M06-2X run on Mg2TiO4 (P4122), Sc_Ti, on 1 of 4 sublattice sites finished: calculated widest gap in the density of states around EF = 5.051 eV, calculated HOMO-LUMO energy gap ΔEHL = 0.000 eV, net μ_spin per cell = 1 μ_B, largest single-site spin moment (m_max) = 0.335 μ_B
PBEsol run on AlSb (F-43m) finished: calculated widest gap in the density of states around EF = 1.142 eV, calculated HOMO-LUMO energy gap ΔEHL = 1.142 eV; vs experimental value: band gap 1.6 eV
HSE06 run on BaScTe3 (P-1), Y substituting for Sc, 1 in 6 (remark: doubtful: it relaxed to a cell whose proportions differ from the given one's by over 8%) finished: calculated widest gap in the density of states around EF = 1.930 eV, calculated HOMO-LUMO energy gap ΔEHL = 1.930 eV
DD-RSH-CAM run on BaP2O4H4 (P2/c), neutral V_O, 44 atoms/cell finished: calculated widest gap in the density of states around EF = 6.727 eV, calculated HOMO-LUMO energy gap ΔEHL = 6.727 eV
r²SCAN+D3(BJ)-ATM run on ScCu4In3O8 (P2/m), neutral In vacancy (site 2 of 3), 32-atom cell finished: calculated widest gap in the density of states around EF = 0.947 eV, calculated HOMO-LUMO energy gap ΔEHL = 0.000 eV
HSE06 run on Hf2ZrSiC4 (P3m1), B substituting for Si, 1 in 4 finished: calculated widest gap in the density of states around EF = 0.752 eV, calculated HOMO-LUMO energy gap ΔEHL = 0.752 eV, net μ_spin per cell = 1 μ_B, largest single-site spin moment (m_max) = 0.302 μ_B
EV93 run on ordered W0.25Mo0.75Se1.75Te0.25 (Pm) finished: calculated widest gap in the density of states around EF = 0.988 eV, calculated HOMO-LUMO energy gap ΔEHL = 0.988 eV
RS-DDH run on CaRuO4 (I41/amd), Os_Ru, on 1 of 8 sublattice sites finished: calculated widest gap in the density of states around EF = 1.954 eV, calculated HOMO-LUMO energy gap ΔEHL = 1.954 eV, net μ_spin per cell = 0.000 μ_B, largest single-site spin moment (m_max) = 0.911 μ_B
HSE06 run on pseudowollastonite-type SrSiO3, Sb_Si (site 2 of 2), on 1 of 6 sublattice sites (remark: doubtful) finished: calculated widest gap in the density of states around EF = 2.120 eV
HSE06 run on ordered Hg0.25Zn0.75S0.75Te0.25 (P3m1) finished: calculated widest gap in the density of states around EF = 0.734 eV, calculated HOMO-LUMO energy gap ΔEHL = 0.734 eV
HSE06+D3(BJ) run on BiSeI (P21/m) finished: calculated widest gap in the density of states around EF = 1.887 eV, calculated HOMO-LUMO energy gap ΔEHL = 1.887 eV; vs experimental value: BiSeI (Pnma): band gap 1.29 eV (powder, diffuse reflectance)
LDA run on Al6P5Sb (C2), neutral Al vacancy (site 3 of 3), 36-atom cell finished: calculated widest gap in the density of states around EF = 0.711 eV, calculated HOMO-LUMO energy gap ΔEHL = 0.000 eV
HSE06 run on ordered Mg0.4Cd0.2Zn0.4O (C2) finished: calculated widest gap in the density of states around EF = 2.910 eV, calculated HOMO-LUMO energy gap ΔEHL = 2.910 eV
DD-r²SCANH run on Rb2KTlBr4 (P2/m), neutral K-on-Rb antisite (site 2 of 2), 32-atom cell finished: calculated widest gap in the density of states around EF = 6.335 eV, calculated HOMO-LUMO energy gap ΔEHL = 6.335 eV
M05 run on In3Al3As4Sb2 (Cm) finished: calculated widest gap in the density of states around EF = 1.508 eV, calculated HOMO-LUMO energy gap ΔEHL = 1.508 eV
PBEsol run on BaI2O6 (C2/c), S_O (site 3 of 3), on 1 of 24 sublattice sites finished: calculated widest gap in the density of states around EF = 2.512 eV, calculated HOMO-LUMO energy gap ΔEHL = 2.512 eV
PBEsol run on NiTa2O6 (P42/mnm), Au_Ta, on 1 of 8 sublattice sites finished: calculated widest gap in the density of states around EF = 0.255 eV, calculated HOMO-LUMO energy gap ΔEHL = 0.255 eV
r²SCAN run on HfGeSiN4 (I212121), neutral Ge_Si, 28 atoms/cell finished: calculated widest gap in the density of states around EF = 3.216 eV, calculated HOMO-LUMO energy gap ΔEHL = 3.216 eV
HSE06 run on stannite-type Cu2HgSiTe4 finished: calculated widest gap in the density of states around EF = 0.902 eV, calculated HOMO-LUMO energy gap ΔEHL = 0.902 eV
B3PW91 run on PbCd3Se2Te2 (Pm) finished: calculated widest gap in the density of states around EF = 2.051 eV, calculated HOMO-LUMO energy gap ΔEHL = 2.051 eV
HSE06 run on NaSr3TaO6 (R-3c), neutral Ta-on-Na antisite, 44-atom cell finished: calculated widest gap in the density of states around EF = 3.177 eV, calculated HOMO-LUMO energy gap ΔEHL = 1.433 eV, net μ_spin per cell = 2 μ_B, largest single-site spin moment (m_max) = 0.797 μ_B
DSH run on BaMnAs2O8 (C2/m), neutral H interstitial, 36-atom cell (remark: not the ground state) finished: calculated widest gap in the density of states around EF = 4.252 eV, calculated HOMO-LUMO energy gap ΔEHL = 4.252 eV, net μ_spin per cell = 10 μ_B, largest single-site spin moment (m_max) = 3.542 μ_B
HISS run on Rb2SeCl6 (Fm-3m) finished: calculated widest gap in the density of states around EF = 3.584 eV, calculated HOMO-LUMO energy gap ΔEHL = 3.584 eV
DSH run on CsMnBiCl6 (P312), neutral Bi_i, 27 atoms/cell finished: calculated widest gap in the density of states around EF = 3.227 eV, calculated HOMO-LUMO energy gap ΔEHL = 3.227 eV, net μ_spin per cell = 14 μ_B, largest single-site spin moment (m_max) = 4.671 μ_B